DFT results

r2SCAN+U predicts that Ba2Ti5ReO14 (R-3m) has a compression modulus of 184 GPa.
DFT-r2SCAN gives ScMgCF (P63mc) a compression modulus of 102 GPa.
r2SCAN+rVV10 predicts that BaNdAgTe3 (Cmcm) has a compression modulus of 39 GPa.
DFT-r2SCAN gives Lu2NiIn2Sn4 (Cmmm) a compression modulus of 70 GPa.
r2SCAN+U gives Ti3V2O8 (P4_2/nnm) a compression modulus of 150 GPa.
DFT-r2SCAN predicts that Sr3Tc4O12 (R-3m) has a compression modulus of 199 GPa.
r2SCAN+U+rVV10 predicts that FeTaO4 (P2/c) has a compression modulus of 84 GPa.
r2SCAN+rVV10 gives SnO (P21/c) a compression modulus of 23 GPa. Experimentally, SnO (P4/nmm) has a bulk modulus of 35 GPa (powder, energy-dispersive X-ray diffraction under pressure).
DFT-r2SCAN predicts that Ti2MnIn (P4/mmm) has a compression modulus of 135 GPa.
r2SCAN+U+rVV10 gives MnF3 (I4_1/a) a compression modulus of 48 GPa.
DFT-r2SCAN gives ZrCoGe (P-62m) a compression modulus of 150 GPa.
r2SCAN+U predicts that NaFeGa4O8 (Cm) has a compression modulus of 176 GPa.